DFT results

crystal	symmetry	system	theory	result	experiment
rhombohedral C2HfSi	R3m, rhombohedral	uniaxial strain ∥ [0001]: +1.5%	DFT (PBEsol)	volume 13 Å³ per atom	-
monoclinic Hg2PbSe4Zn	Pm, monoclinic	-	r2SCAN meta-GGA	density of states within about 0.2 eV of the Fermi level 0.061 states/eV per atom	-
MnAs2O6	P-31m	-	r²SCAN+SOC	net magnetic moment 0.6 μB per atom	-
tetragonal AuTa	P4/mmm, tetragonal	-	r2SCAN meta-GGA	volume 17 Å³ per atom	-
monoclinic Pt2Se6Zr	C2/m, monoclinic	biaxial ε∥ = +2.4%, (001) plane	rev-vdW-DF2	volume 23 Å³ per atom	-
tetragonal CoPbRh2	I4/mmm, tetragonal	-	HSE06 hybrid DFT	net magnetic moment 0.6 μB per atom	-
theta-alumina	-	uniaxial strain ∥ [100]: +2.4%	MACE-MPA-0 (machine-learned potential)	volume 10 Å³ per atom	unstrained Al2O3 (C2/m): volume 9.37 Å³/atom (diffraction)
hexagonal AsCrRh	P-62m, hexagonal	120-degree spin ordering	DFT-LDA	theoretical band gap 0.0 eV	AsCrRh (P-62m): band gap 0 eV (a metal, no gap)
orthorhombic Ba2Fe13O22	Cmce, orthorhombic	-	r2SCAN meta-GGA	density 5.462 g/cm³; mean distance to the nearest neighbour 1.998 Å; lattice constant a 11.68 Å; lattice constant b 10.06 Å; lattice constant c 14.00 Å; mean distance from the Fe site to its 6 nearest neighbours 2.030 Å	-
C2F6Zn	P21/c	at 2 GPa	r²SCAN+D3(BJ)	volume 11 Å³ per atom	-
hexagonal LiNbS2	P-6m2, hexagonal	-	r²SCANh+SOC	volume 16 Å³ per atom	LiNbS2 (P63/mmc): volume 15.49 Å³/atom (diffraction)
A15 Cr3Ge	-	biaxial ε∥ = -3%, (111) plane	r2SCAN meta-GGA	lattice constant a 4.486 Å; density 8.428 g/cm³; mean distance to the nearest neighbour 2.302 Å; shortest distance from Ge to its first shell of neighbours 2.477 Å; longest distance from Ge to its first shell of neighbours 2.538 Å; strain normal to the (111) plane 2.389 %	unstrained Cr3Ge (A15, Pm-3n): a = 4.632 Å; unstrained Cr3Ge (cubic, Pm-3n): density 7.28 g/cm³